First-principles data

Formula & Space group & Case & Theory & Volume per atom [Å3/atom] & expt. \\
\hline
dhcp La & P63/mmc & - & DFT-PBEsol & 34.2 & volume = 37.42 Å³/atom (diffraction) \\
Ni$_{5}$In$_{4}$Sn & Cm & - & PET-OMat-S (machine-learned potential) & 17.0 & - \\
vacancy-ordered double perovskite Cs$_{2}$PdCl$_{6}$ & - & - & SevenNet-0+D3(BJ) (machine-learned potential) & 30.0 & - \\
6H-SiC & P63mc & - & TPSS & 10.4 & volume = 10.36 Å³/atom (6-layer polytype, diffraction) \\
SbInS$_{2}$ & P-6m2 & - & DFT-PBE & 27.8 & - \\
Ta2VMn & P2/m & -2% biaxial strain in the (001) plane & DFT-PBE & 15.0 & - \\
AsTaF$_{8}$ & Cmmm & pressure: 0.5 GPa & PBE+D3(BJ) & 14.8 & - \\
LaBiAl$_{2}$O$_{6}$ & P4$_{2}$/mcm & - & DFT-r2SCAN & 10.8 & - \\
MgAg6Cl8 & Fm-3m & -1.6% biaxial strain in the (110) plane & DFT-PBEsol & 21.1 & - \\
Ni5Au2 & C2/m & - & EAM (force field) & 12.6 & - \\
TiTa$_{4}$NbC$_{6}$ & P3m1 & +2.4% uniaxial strain parallel to [0001] & PET-OMat-S (machine-learned potential) & 11.2 & - \\
Sc$_{2}$CO & P-6m2 & - & DFT-PBE & 14.2 & - \\
CoAgCu & Imm2 & pressure: 6 GPa & DFT-PBEsol & 12.5 & - \\
LuBiAl$_{2}$O$_{6}$ & Fm-3m & pressure: 9 GPa & PBE+D3(BJ) & 9.8 & - \\
Co3Cu & I4/mmm & -0.8% biaxial strain in the (110) plane & MEAM (force field) & 11.3 & - \\
Sn$_{2}$HfGeSi$_{2}$N$_{8}$ & Pm & -0.8% isotropic strain within the (001) plane & DFT (LDA) & 13.2 & - \\
SrZrB$_{4}$C$_{4}$ & P4/m & - & PET-OMAD-S (machine-learned potential) & 10.0 & - \\
W$_{2}$Mo$_{5}$CrN$_{8}$ & Pm & -1% uniaxial strain parallel to [010] & DFT-PBEsol & 9.6 & - \\
ScIn$_{2}$YN$_{4}$ & P3m1 & - & DFT-r2SCAN & 15.8 & - \\
perovskite-type RbNbO$_{3}$ & Amm2 & +1.2% uniaxial strain parallel to [001] & rev-vdW-DF2 & 14.2 & unstrained RbNbO3 (Amm2): volume = 13.63 Å³/atom (300 K, diffraction) \\
SnSi$_{2}$Ge$_{3}$ & P3m1 & - & PET-OMat-S (machine-learned potential) & 24.4 & - \\
Ru$_{4}$GeSi$_{3}$ & R3 & - & PET-OMAD-S+D3(BJ) (machine-learned potential) & 12.8 & - \\
Rb2AgInCl6 double perovskite & Fm-3m & - & CHGNet 0.3.0+D3(BJ) (machine-learned potential) & 28.1 & - \\
HfCoNiSi$_{2}$ & I-4m2 & +0.5% uniaxial strain parallel to [110] & DFT-PBEsol & 13.1 & - \\
W$_{2}$S$_{3}$Te & Pmn2$_{1}$ & - & vdW-DF2 & 22.8 & - \\
Si$_{6}$CGe$_{5}$ & P3m1 & pressure: 2 GPa & MACE-MPA-0 (machine-learned potential) & 19.5 & - \\
Ca2CoTaO6 & P21/m & - & PBE+U & 11.9 & - \\
Cd$_{4}$Hg$_{2}$STe$_{5}$ & P3m1 & +2% uniaxial strain parallel to [0001] & DFT (LDA) & 32.3 & - \\
Fe$_{2}$Co & Fmmm & - & DFT-PBEsol & 11.0 & - \\
WMoS$_{3}$Te & P3m1 & - & PET-MAD-S 1.6+D3(BJ) (machine-learned potential) & 19.5 & - \\
In$_{5}$P$_{4}$As & Imm2 & -1.5% uniaxial strain parallel to [010] & SevenNet-l3i5 (machine-learned potential) & 26.8 & - \\
Na$_{2}$CuP & Cmcm & +1.2% uniaxial strain parallel to [100] & DFT-PBEsol & 19.4 & unstrained Na2CuP (Cmcm): volume = 20.05 Å³/atom (diffraction) \\